Compound & Space group & System & Theory & Remark & Result & experiment \\
\hline
B2 RuAl & Pm-3m & (111) biaxial strain, ε = +1% & PET-MAD-S 1.6 (machine-learned potential) & - & strain energy 3.234 meV/atom; average in-plane stress (σ$_{xx}$ + σ$_{yy}$)/2 (tensile > 0) 3.879 GPa & - \\
trigonal GaAl$_{2}$As$_{3}$ & P3m1 & - & DFT-PBEsol & - & atomic volume 22.9 Å³/atom & - \\
orthorhombic SnGeS$_{2}$ & Pmn2$_{1}$ & pressurized to 4 GPa & rVV10 & - & atomic volume 21.8 Å³/atom & - \\
orthorhombic Pb$_{2}$HfTiO$_{6}$ & Amm2 & - & PBE+U & - & computed band gap 2.37 eV & - \\
orthorhombic CuNiO$_{2}$ & Pmmm & - & DFT-PBE & - & N(E) within ~0.4 eV of E$_{F}$ 0.436 states/eV per atom; maximum site-projected spin moment 1.365 Bohr magnetons & - \\
trigonal Ge$_{2}$As$_{2}$Te$_{5}$ & P3m1 & P3m1 ordering, 14% unlike pairs & DFT (LDA) & - & N(E) within ~0.4 eV of E$_{F}$ 0.296 states/eV per atom & - \\
BiSmCuO4 & I4mm, #107 & - & DFT-PBE & - & enthalpy of formation -1.71 eV atom⁻¹ & - \\
monoclinic ZrTi$_{3}$Si$_{4}$ & Pm & shear strain of +3.6% between the [100] and [010] directions & optB88-vdW & - & N(E) within ~0.2 eV of E$_{F}$ 0.322 states/eV per atom & - \\
orthorhombic Si$_{2}$GeO$_{6}$ & C222 & pressurized to 10 GPa & GLLB-SC & - & electron band mass 0.61 m_e & - \\
rhombohedral In$_{6}$GaSbAs$_{6}$ & R3m & pressurized to 1.5 GPa & DFT-r2SCAN & - & lattice constant a 4.289 Å; cell length c 73.47 Å; mass density 5.661 g/cm3; mean nearest-neighbor separation 2.598 Å; minimum distance from In to its nearest neighbors 2.623 Å; longest In bond length in the first coordination shell 2.812 Å & - \\
zb-MnAs & - & - & optB88-vdW & - & N(E) within ~0.2 eV of E$_{F}$ 0.865 states/eV per atom; average v$_{F}$ 4.506 10⁵ m/s; spin polarization near the Fermi level -7.78 %; maximum site-projected spin moment 3.428 Bohr magnetons; relative total energy (Pnma phase taken as zero) 450.2 meV/atom & MnAs (NiAs type, P63/mmc): ordered moment = 3.5 μB (powder, for Mn, 130 K, magnetic form factor extrapolated to zero scattering vector, neutron diffraction) \\
orthorhombic NbTi$_{3}$Si$_{8}$ & Pmm2 & +2% [100] uniaxial strain, lateral dimensions fixed & DFT-PBE & doubtful: the average over energy may be far from the value at the Fermi level itself, and can even change the other way & N(E) within ~0.4 eV of E$_{F}$ 0.345 states/eV per atom & - \\
tetragonal TlInAs$_{2}$ & P4/mmm & - & DFT (LDA) & - & N(E) within ~0.2 eV of E$_{F}$ 0.391 states/eV per atom; average v$_{F}$ 8.060 10⁵ m/s & - \\
rhombohedral Sb$_{2}$Te$_{3}$ & R-3m & ε$_{biax}$ = -4.5% in the (0001) plane, all other strains zero & DFT (LDA) & without LO-TO splitting & maximum zone-center phonon frequency (no LO-TO splitting) 177 cm⁻¹ & unstrained Sb2Te3 (rhombohedral, R-3m): highest zone-centre phonon = 165 cm⁻¹ (Raman spectroscopy) \\
rhombohedral NaAgO & R3m & - & DFT-PBE & - & lattice constant a 3.837 Å; cell length c 45.12 Å; mass density 5.087 g/cm3; mean nearest-neighbor separation 2.355 Å & - \\
CaF2-type PtIn$_{2}$ & - & - & DFT-PBEsol & without LO-TO splitting & maximum zone-center phonon frequency (no LO-TO splitting) 145 cm⁻¹ & - \\